* rock-salt BaTe (Fm3̄m, #225): GGA-PBE (remark: without LO-TO splitting) top zone-centre optical mode 92 cm⁻¹
* ordered HgTe₀.₇₅Se₀.₂₅ (P4̄3m, #215): Stillinger-Weber (force field) (remark: without LO-TO splitting) top zone-centre optical mode 198 cm⁻¹
* Pb₂Ge₃C₅ (C2, #5): MACE-MPA-0 (machine-learned potential) (remark: without LO-TO splitting) top zone-centre optical mode 575 cm⁻¹
* NiZnTe₂ (nickel zinc telluride) (R3m, #160): MACE-MPA-0 (machine-learned potential) (remark: without LO-TO splitting) top zone-centre optical mode 194 cm⁻¹
* ordered InSe₀.₅S₀.₅ (R3m, #160), (0001) in-plane biaxial strain of -0.75%: PET-OMAD-S+D3(BJ) (machine-learned potential) (remark: without LO-TO splitting) top zone-centre optical mode 274 cm⁻¹
* La₂ScTiO₆ (lanthanum scandium titanium oxide) (P4/mmm, #123): PET-OMat-S (machine-learned potential) (remark: without LO-TO splitting) top zone-centre optical mode 707 cm⁻¹
* 6H-SiC (P6₃mc, #186), (0001) in-plane biaxial strain of +1%: GGA-PBE (remark: without LO-TO splitting) top zone-centre optical mode 910 cm⁻¹ [expt.: unstrained SiC (3-layer polytype, F-43m): highest zone-centre phonon 795 cm⁻¹ (Raman)]
* PbSi₄C₅ (I4̄, #82): GFN1-xTB (tight binding) (remark: without LO-TO splitting) top zone-centre optical mode 743 cm⁻¹
* c-BN, uniaxially strained by +2.4% along [110], zero transverse strain: GGA-PBE (remark: without LO-TO splitting) top zone-centre optical mode 1028 cm⁻¹ [expt.: unstrained BN (zinc blende, F-43m): highest zone-centre phonon 1055 cm⁻¹ (UV Raman)]
* BiPbO₂ (bismuth lead oxide) (P6₃/mmc, #194): MACE-MPA-0 (machine-learned potential) (remark: without LO-TO splitting) top zone-centre optical mode 431 cm⁻¹
* AuScAg₂ intermetallic (Fm3̄m, #225), constrained to the AuScZn₂ lattice: GGA-PBEsol (remark: without LO-TO splitting) top zone-centre optical mode 267 cm⁻¹
* NaBiS₂ (sodium bismuth sulfide) (R3̄m, #166): SevenNet-l3i5 (machine-learned potential) (remark: without LO-TO splitting) top zone-centre optical mode 234 cm⁻¹
* Pb₂SnTiO₆ (lead tin titanium oxide) (R3m, #160), (0001) in-plane biaxial strain of +1%: GGA-PBE (remark: without LO-TO splitting) top zone-centre optical mode 722 cm⁻¹
* TiTaC₂ (titanium tantalum carbide) (Pmmn, #59), uniaxially strained by +2.4% along [100], zero transverse strain: MACE-MPA-0 (machine-learned potential) (remark: without LO-TO splitting) top zone-centre optical mode 648 cm⁻¹
* ordered In₀.₇₅Ga₀.₂₅P (Cm, #8), constrained to the In₃GaAs₄ lattice: MACE-MPA-0 (machine-learned potential) (remark: without LO-TO splitting) top zone-centre optical mode 295 cm⁻¹
* ordered KCl₀.₅Br₀.₅ (R3̄m, #166): GGA-PBE (remark: without LO-TO splitting) top zone-centre optical mode 142 cm⁻¹
* ordered Mg₀.₅Zn₀.₅O (P3m1, #156), (0001) in-plane biaxial strain of +1.5%: rigid-ion Morse (force field) (remark: without LO-TO splitting) top zone-centre optical mode 626 cm⁻¹
* PbMgSSe (P3m1, #156): PET-MAD-S 1.6 (machine-learned potential) (remark: without LO-TO splitting) top zone-centre optical mode 352 cm⁻¹
* ScInAl₂N₄ (scandium indium aluminum nitride) (I4̄, #82): MACE-MPA-0 (machine-learned potential) (remark: without LO-TO splitting) top zone-centre optical mode 659 cm⁻¹
* Hf₃Si₃N₈ (R3, #146): PET-OMAD-S (machine-learned potential) (remark: without LO-TO splitting) top zone-centre optical mode 906 cm⁻¹
* LiPt2S3 (R-3m): PET-OMAD-S (machine-learned potential) (remark: without LO-TO splitting) top zone-centre optical mode 349 cm⁻¹
* RuNiIrAl₂ intermetallic (I4mm, #107): MACE-MPA-0 (machine-learned potential) (remark: doubtful: it relaxed to a cell whose proportions differ from the given one's by over 8%; without LO-TO splitting) top zone-centre optical mode 336 cm⁻¹
* HfZrMo₄N₆ (hafnium zirconium molybdenum nitride) (P312, #149): GGA-PBEsol (remark: without LO-TO splitting) top zone-centre optical mode 607 cm⁻¹
* CdPbSn intermetallic (Fmmm, #69): MACE-MPA-0 (machine-learned potential) (remark: without LO-TO splitting) top zone-centre optical mode 142 cm⁻¹